Within PET-OMat-S (machine-learned potential), MnFePdNi [Ama2] is found to have a V/N of 13.1 A^3/atom.

ordered In0.625Ga0.125Al0.25N [Pm] was studied in GFN1-xTB (tight binding), where its V/N equals 15.4 A^3/atom.

ordered Sn0.125Ge0.125Si0.75 [Amm2] was studied in GGA-PBE, where its V/N equals 22.5 A^3/atom.

InAlO3 [R3c] was studied in LDA, where its V/N equals 10.0 A^3/atom.

Within GFN1-xTB (tight binding), ordered Sn0.25Si0.75 [Cm] is found to have a V/N of 24.1 A^3/atom.

RuPtGeSi [P2_1] was studied in PET-OMat-S (machine-learned potential), where its V/N equals 14.4 A^3/atom.

Within r²SCAN+D3(BJ)-ATM, SbI3F8 [P-1] is found to have a V/N of 21.9 A^3/atom.

Measurements on CuAu3 (Pm-3m) find a volume of 17.07 Å³/atom (diffraction). L12 CuAu3 was studied in MACE-MPA-0 (machine-learned potential), where its V/N equals 16.7 A^3/atom.

Measurements on YOCl (P4/nmm) find a volume of 16.75 Å³/atom (diffraction). PbFCl-type YOCl was studied in GGA-PBE, where its V/N equals 17.2 A^3/atom.

Within GGA-PBEsol, Be3ZnO4 [Amm2] is found to have a V/N of 8.4 A^3/atom.

ordered NiGe0.5Si0.5 [Pmn2_1] was studied in MACE-MPA-0 (machine-learned potential), where its V/N equals 12.8 A^3/atom.

ordered Cd0.4Zn0.6S0.8Se0.2 [R3m] was studied in GGA-PBE, where its V/N equals 23.2 A^3/atom.